First-principles data

Formula & Symmetry & System & experiment & Theory & Remark & Result \\
\hline
Fe1 Mn2 S4 & C2/m & - & - & DFT (PBEsol) & - & formation energy -0.68 eV/atom \\
Co1 Cr4 Ta5 & P4/mmm & - & - & DFT (PBEsol) & - & volume 14.2 Å³/atom \\
SrLuCuS2Se & Cmcm & - & - & PET-OMat-S (machine-learned potential) & - & formation energy -1.62 eV/atom \\
cubic perovskite SrFeO₃ & - & - & saturation moment per atom 0.7 μB (in a saturating field, 4 K, pulsed-field magnetization along [111]) & hybrid DFT (HSE06) & - & net magnetic moment 0.80 μB/atom \\
F1 H11 Sc4 & Cm & - & - & PET-MAD-S 1.6 (machine-learned potential) & - & shear modulus (Hill average) 54.13 GPa; Young's modulus (Hill average) 133.8 GPa; Poisson's ratio (Hill average) 0.236; longitudinal speed of sound in a polycrystal 7.520 km/s; transverse speed of sound in a polycrystal 4.421 km/s; elastic Debye temperature 733.5 K \\
Cu2 Hf1 In2 Pt2 Ti1 & I4̄ & - & - & DFT (r2SCAN) & - & density of states within about 0.4 eV of the Fermi level 0.401 states/eV per atom \\
Ag1 Na1 O4 P1 Tl1 & I4̄ & - & - & hybrid DFT (HSE06) & - & calculated band gap 4.06 eV \\
Hf2 O6 Pb1 Sr1 & Imm2 & - & - & AM05 & - & hole mass (harmonic mean over directions) 1.849 m_e \\
Ge1 Mg1 O6 Te1 & P312 & - & - & DFT (r2SCAN) & doubtful & hole mass (harmonic mean over directions) 2.979 m_e \\
Ge1 S4 Sb2 & I4̄m2 & - & - & vdW-DF3-opt1 & - & volume 22.8 Å³/atom \\
Ba1 Mg2 O7 Si2 & C2/c & uniaxial [100] strain of -2% & - & DD-r2SCANH & - & calculated band gap 8.66 eV \\
Cu5 La1 & F4̄3m & - & - & DFT (PBEsol) & - & density of states within about 0.2 eV of the Fermi level 0.491 states/eV per atom; shear modulus (Hill average) 32.33 GPa; Young's modulus (Hill average) 88.63 GPa; elastic constant C11 159.2 GPa; elastic constant C12 91.62 GPa; elastic constant C44 31.39 GPa \\
Ba6 O8 Sn1 & Fm3̄m & - & - & DFT (r2SCAN) & - & calculated band gap 1.88 eV \\
Al4 As2 Ga1 In1 P4 & Cm & - & - & B3LYP & - & calculated smallest direct gap 2.873 eV \\
As1 Cu1 Pd1 Sb1 Sr1 & P4/nmm & - & - & r2SCAN+SOC & - & formation energy -0.70 eV/atom \\
Ba2 Mg1 Mo1 O6 & P4/mmm & 67% unlike-species pairs, P4/mmm ordering & - & DFT (PBEsol) & - & energy relative to the Fm-3m order 80.37 meV/atom \\
As2 In7 P5 & I4̄m2 & - & - & hybrid DFT (HSE06) & - & calculated band gap 1.06 eV \\
Ge1 Ni1 V1 & P6̄m2 & - & - & hybrid DFT (HSE06) & - & calculated band gap 0.00 eV \\
Cr1 Ir3 & Pm3̄m & uniaxial [111] strain of -0.75% & - & DFT (PBEsol) & - & density of states within about 0.2 eV of the Fermi level 0.700 states/eV per atom; mean Fermi velocity 5.868 10⁵ m/s; spin polarisation near the Fermi level 39.99 %; largest spin moment on one atom 1.582 μB; energy relative to the unstrained cell 1.696 meV/atom; uniaxial stress, positive in tension -5.259 GPa \\
GeSb2Te4 & - & sheet, -1% uniaxial strain along a shortest lattice vector & - & DFT-LDA & - & hole mass (harmonic mean over directions) 0.229 m_e \\
Br6 Li2 Ti1 & P3̄1m & - & - & MACE-MPA-0+D3(BJ) (machine-learned potential) & - & formation energy -1.62 eV/atom \\
UCo6Ge6 & P6/mmm & +2.4% uniaxial strain along [11-20] & - & DFT (r2SCAN) & - & density of states within about 0.4 eV of the Fermi level 0.820 states/eV per atom; spin polarisation near the Fermi level -12.30 %; largest spin moment on one atom 1.737 μB \\
As4 Ir4 S3 Te1 & R3 & - & - & MS-B86bl & - & onset of strong absorption (10 per μm) 2.075 eV; reflectance at 589 nm 45.68 %; refractive index at 589 nm 5.115; extinction coefficient at 589 nm 0.519; refractive index at 193 nm 1.975; extinction coefficient at 193 nm 2.505 \\
Mg4SSe2Te & I-42m & - & - & PET-MAD-S 1.6 (machine-learned potential) & - & elastic constant C44 25.55 GPa; Poisson's ratio (Hill average) 0.333; longitudinal speed of sound in a polycrystal 4.690 km/s; transverse speed of sound in a polycrystal 2.348 km/s; elastic Debye temperature 261.2 K \\